Computed values

- MgHg2S3 (space group Imm2), interstitial S: the study of a defect (r2SCAN+rVV10, against HSE06's band edges) energy of formation of the defect with the Fermi energy at the gap centre, in the growth limit that favours it 1.08 eV, ΔEf of the interstitial (EF at mid-gap, μ of the pure element) 1.06 eV
- Au8MnCs8I15Br8 (space group P1): r2SCAN+rVV10 atomic volume 38.4 Å³ per atom
- (201)-oriented HfY3N4 surface (space group Cmmm): r2SCAN workfunction 1.74 eV
- ordered Cd0.8Zn0.2S (space group R3m): the study of doping limits (r2SCAN+rVV10, against HSE06's band edges) CBM energy minus n-type Fermi-level pinning energy -0.48 eV, EF − EV at the p-type doping limit -0.06 eV
- BeZnSe2 (space group I-42d): r2SCAN atomic volume 19.8 Å³ per atom
- V16Zn15CaO48 (space group P1): HSE06 computed E_gap 2.05 eV
- Ru3Ta (space group Pm-3m), pH: 7: a Pourbaix diagram (r2SCAN, with tabulated energies of ions and oxides) aqueous decomposition free energy ΔG_pbx at 1.23 V and pH 7 4.27 eV atom⁻¹, atomic fraction lost to dissolution or gas evolution at pH 7 and 1.23 V (excluding O and H) 0.00 %, volume ratio of oxygen-containing solid products to the parent phase at pH 7 and 1.23 V 2.3
- Mn2Gd2BaO7 (space group P42/mnm): r2SCAN (remark: the magnetic order is undecided) largest local moment 6.83 Bohr magnetons, magnetic polarization J 0.00 T, magnitude of the spin polarization at the Fermi level 0.00 %, energy by which FM order is favored over the best competing order -7 meV per magnetic atom
- GaY6Se5 (space group C2/m): r2SCAN+rVV10 atomic volume 24.1 Å³ per atom
- GaCdSbTe (space group R3m): HSE06 valence-band Nv*K* at the HSE06 level 1.1, smallest eigenvalue of the HSE06 hole effective mass tensor 0.17 m_e, HSE06-calculated hole mass mh along the highest-mass direction 0.98 m_e, minimum same-k energy spacing between the topmost valence band and the next near the valence band maximum in HSE06 0.12 eV, assured p-type complexity factor at the HSE06 level 1.1, assured hole density-of-states effective mass (HSE06) 0.24 m_e
- FeLa4Si5O18 (space group Pm): HSE06 computed E_gap 2.21 eV
- (001)-oriented Al7Ni4La3 surface (space group C2/m), no spin: r2SCAN+rVV10 (remark: perhaps lowered by a distortion) specific surface energy 1.38 J/m²
- SnInF3 (space group Cm): r2SCAN+rVV10 shear modulus 8 GPa, elastic modulus 19 GPa
- η-Sn4Au (space group Ccce): r2SCAN mass per unit volume 8.76 g/cc, energy above the convex hull of competing phases 85 meV atom⁻¹, cohesive energy 3.27 eV atom⁻¹, DOS at the Fermi level 0.43 per eV per atom; vs measured: Sn4Au (η, PtSn4 type, Aea2): density 9.2 g/cm³
- MoHgN2 (space group P63mc): HSE06 computed E_gap 0.00 eV
- Mg3TeSe2 (space group Cc): a fit to the RPA's screening (on r2SCAN's bands) inverse screening length 1.12 Å⁻¹
- anti-Ruddlesden-Popper Ca4Sb2O (space group I4/mmm): HSE06 atomic volume 25.6 Å³ per atom; vs measured: volume 25.53 Å³/atom (diffraction)
- Ga2Cd2O5 (space group R3m): HSE06 smallest HSE06 direct gap between the first and second conduction bands near the band edge (up to 5 eV) 2.24 eV
- Ni2La3B2N3 (space group I4/mmm): r2SCAN enthalpy of formation -1.15 eV atom⁻¹
- BiSbS3 (space group Pnma): HSE06 computed smallest direct gap 1.86 eV, computed Eg (with SOC) 1.60 eV
- CaGeF6 (space group Fm-3m): HSE06 computed E_gap 8.82 eV
- (0001)-oriented CrSiSe3 surface (space group R-3): r2SCAN+rVV10 specific surface energy 0.16 J/m²
- beta-ZnP2 (space group P21/c): evGW0 computed E_gap 1.66 eV; vs measured: band gap 1.6 eV (a direct gap, at an unstated temperature, from exciton absorption spectra)
- CuNa4TeO6 (space group C2/c): r2SCAN enthalpy of formation -1.56 eV atom⁻¹
- NiPtAl2 (space group P4/mmm): r2SCAN shear modulus 53 GPa, elastic modulus 145 GPa
- ZrTaCo4 (space group F-43m): r2SCAN largest local moment 1.44 Bohr magnetons, magnetic polarization J 0.72 T, magnitude of the spin polarization at the Fermi level 45 %, energy by which FM order is favored over the best competing order 30 meV per magnetic atom
- CuGeON (space group Pmc21): r2SCAN+rVV10 net magnetic moment μ 0.00 μB/atom
- Ta8InLu7O32 (space group C2): r2SCANh atomic volume 12.2 Å³ per atom
- InAg3Sr4 (space group Pmm2), neutral Sr monovacancy, Sr-rich: r2SCAN E_f 1.61 eV
- Ga2Fe2S5 (space group P-3m1), scheme: MBD-FI, parts: layers: HSE06+TS (on r2SCAN+rVV10's structures) exfoliation energy per unit area (HSE06+TS-vdW) 23.4 meV/Å²
- Ni4Co3Hf2 (space group C2/m): r2SCAN bulk modulus B 197 GPa
- Li3FeCr2O6 (space group C2/m): r2SCAN+U shear modulus 83 GPa, elastic modulus 208 GPa